First-principles data

- ordered In0.2Ga0.8As0.2Sb0.8 [R3m], +1% biaxial strain in the (11-20) plane: PET-MAD-S 1.6 (machine-learned potential) energy relative to the unstrained structure 1.755 meV atom⁻¹, average in-plane stress (tensile positive) 0.982 GPa
- ordered W0.5Mo0.5 [Cmme], +1.5% biaxial strain in the (001) plane: PBEsol distance from tungsten to the furthest atom in its first coordination sphere 2.760 Å, strain perpendicular to the (001) plane -1.376 %
- Ba2TiNbO6 [P4/mmm], +2% biaxial strain in the (001) plane: LDA V/N 13.2 Å³ per atom
- Ti3SiGe4 [P-43m]: MACE-MPA-0 (machine-learned potential) elastic constant C11 52.40 GPa, elastic constant C12 52.29 GPa, elastic constant C44 -5.79 GPa
- Co3Au3Sn2 [P-6m2], +3% biaxial strain in the (0001) plane, other dimensions held: PBEsol calculated electronic band gap 0.00 eV
- CdPbSSe [R3m], on the lattice of MgPbSSe: PBEsol mean nearest-neighbour (NN) spacing 2.774 Å, average Cd-site bond length (6 nearest neighbors) 2.743 Å
- alpha-tungstia [P4/ncc]: r2SCAN V/N 13.6 Å³ per atom; vs lab value: volume 13.74 Å³/atom (diffraction)
- Cd3ZnSe4 [Pc]: HSE06@PBE calculated electronic band gap 1.51 eV
- ScPb2TaO6 [Amm2], +2% biaxial strain in the (001) plane: PBE (remark: without LO-TO splitting) maximum zone-center phonon frequency (no LO-TO splitting) 676 cm^-1; vs lab value: unstrained ScPb2TaO6 (Fm-3m): highest zone-centre phonon 830 cm⁻¹ (Raman scattering)
- Al2B4N5As [P3m1], at 6 GPa: r2SCAN+D4 calculated electronic band gap 0.00 eV
- D03 triiron silicide: PBE net magnetic moment μ 1.15 μB/atom; vs lab value: saturation moment per atom 1.2 μB (saturation magnetization)
- ordered W0.5Mo0.5O3 [P4cc]: PW91 (remark: doubtful: it includes the strain energy of another functional's geometry) ΔHf -2.07 eV per atom
- tetragonal potassium hexabromostannate(IV) [P4/mnc], +2.4% biaxial strain in the (001) plane: MACE-MPA-0 (machine-learned potential) energy relative to the unstrained structure 1.718 meV atom⁻¹, average in-plane stress (tensile positive) 0.273 GPa
- LuCdGe [P63mc]: AM05 (remark: doubtful) DOS within ~0.2 eV of EF 0.366 states/eV per atom
- ordered WS1.5Se0.5 [Cm], at 4 GPa: PBE (remark: doubtful) me* 0.45 m_0
- ordered Si0.5Ge0.5 [Cm]: rVV10 (remark: doubtful) me* 0.26 m_0